First-principles data

[DD-r²SCANH] B2NP (Pmc21, no. 26), biaxially strained by -3.6% in the (100) plane: calculated smallest valence-to-conduction band gap at the same k-point = 1.287 eV
[HSE06+D3(BJ)] BiSAt (P21/m, no. 11): calculated smallest valence-to-conduction band gap at the same k-point = 1.910 eV, hole effective mass (harmonic mean over directions) = 0.557 m₀
[HSE06] PdHgF6 (R-3), on the lattice of NiHgF6: calculated smallest valence-to-conduction band gap at the same k-point = 3.799 eV
[HSE06] LiAgGa2Se3Te (P1), on the lattice of LiAgAl2Se3Te: calculated smallest valence-to-conduction band gap at the same k-point = 2.202 eV
[HSE06+D3] Se5S3 (P1): calculated smallest valence-to-conduction band gap at the same k-point = 2.556 eV
[HSE06] Al2InScN4 (P-4m2, no. 115), at a pressure of 7.5 GPa: calculated smallest valence-to-conduction band gap at the same k-point = 3.471 eV
[HSE06+D3] gamma-InSe (R3m, no. 160): calculated smallest valence-to-conduction band gap at the same k-point = 1.219 eV; vs observed: smallest direct gap 1.35 eV (rhombohedral)
[PBEsol+U] LiNbO3-type ZnGeO3, -2% axial strain in the [11-20] direction: calculated smallest valence-to-conduction band gap at the same k-point = 2.131 eV
[GW (G₀W₀@HSE06)] Zn3Cd3Se5Te (P3m1, no. 156): calculated smallest valence-to-conduction band gap at the same k-point = 1.763 eV
[r²SCANh] CsYSTe (R3m): calculated smallest valence-to-conduction band gap at the same k-point = 2.810 eV
[DD-RSH-CAM] rhombohedral AlBiO3 (R3c, no. 161), applied [1-100]–[11-20] shear of +6.75%: calculated smallest valence-to-conduction band gap at the same k-point = 4.336 eV
[r2SCAN] In2Al2AsSb3 (P3m1) (remark: doubtful: the gap is so narrow that the bands may be crossed or inverted): calculated smallest valence-to-conduction band gap at the same k-point = 0.109 eV
[PBEsol] CuSiAsS (R3m, no. 160) (remark: doubtful: the gap is so narrow that the bands may be crossed or inverted): calculated smallest valence-to-conduction band gap at the same k-point = 0.316 eV
[HSE06] AlGaHgS3Se (P1, no. 1): calculated smallest valence-to-conduction band gap at the same k-point = 2.580 eV
[N12-SX] In2RuFeSc2 (Amm2, no. 38), +3.6% axial strain in the [100] direction: calculated smallest valence-to-conduction band gap at the same k-point = 0.846 eV
[WC] Sr2AsCl (R-3m, no. 166), biaxially strained by +3% in the (0001) plane, cell otherwise fixed: calculated smallest valence-to-conduction band gap at the same k-point = 1.224 eV
[DD-r²SCANH] LaSi2NbO8 (I-4m2), on the lattice of YSi2NbO8: calculated smallest valence-to-conduction band gap at the same k-point = 4.759 eV
[HSE06] ordered Si0.25Ge0.75 (R3m, no. 160), biaxially strained by +3% in the (0001) plane, cell otherwise fixed: calculated smallest valence-to-conduction band gap at the same k-point = 0.485 eV, E_strain = 23.75 meV/atom, mean in-plane stress σ_∥ (positive = tensile) = 5.333 GPa
[HSE06] KClF2 (C2/m): calculated smallest valence-to-conduction band gap at the same k-point = 5.470 eV
[r2SCAN] ZnBeSe2 (R3m, no. 160), +1% axial strain in the [0001] direction: calculated smallest valence-to-conduction band gap at the same k-point = 2.816 eV
[GW (G₀W₀@PBE)] TiSi2C3 (P3m1, no. 156), at a pressure of 10 GPa: calculated smallest valence-to-conduction band gap at the same k-point = 1.847 eV
[WC] Zn2Cd2Se3Te (Pm, no. 6), applied [001]–[010] shear of +6.75%: calculated smallest valence-to-conduction band gap at the same k-point = 0.460 eV
[HSE06] B2AsN (P-4m2, no. 115), biaxially strained by +1% in the (001) plane: calculated smallest valence-to-conduction band gap at the same k-point = 0.680 eV, E_strain = 2.726 meV/atom, mean in-plane stress σ_∥ (positive = tensile) = 4.542 GPa
[PBEsol] SnI4 (P-43m, no. 215): calculated smallest valence-to-conduction band gap at the same k-point = 1.481 eV; vs observed: SnI4 (Pa-3): optical gap 2.6 eV (film, UV-vis absorption)
[PBEsol] GaN (R3m): calculated smallest valence-to-conduction band gap at the same k-point = 1.767 eV; vs observed: GaN (wurtzite, P63mc): band gap 3.4 eV (optical)
[HSE06] ordered BeTe0.75Se0.25 (Amm2, no. 38): calculated smallest valence-to-conduction band gap at the same k-point = 2.752 eV
[DD-RSH-CAM] Al2InN3 (P3m1, no. 156), +3% axial strain in the [0001] direction: calculated smallest valence-to-conduction band gap at the same k-point = 2.275 eV
[TM] MgLiKSe2 (I-4m2, no. 119): calculated smallest valence-to-conduction band gap at the same k-point = 2.938 eV
[PBEsol] Zn2Cd2S3Se (Amm2, no. 38): calculated smallest valence-to-conduction band gap at the same k-point = 0.987 eV
[HISS+SOC] Sr3Sb2O8 (R-3m, no. 166): calculated smallest valence-to-conduction band gap at the same k-point = 5.692 eV
[HSE06] CaSrSb2O4Cl2 (Amm2, no. 38): calculated smallest valence-to-conduction band gap at the same k-point = 4.348 eV
[PBEsol+D3(BJ)] Zn4As2IBr (I-4, no. 82): calculated smallest valence-to-conduction band gap at the same k-point = 1.142 eV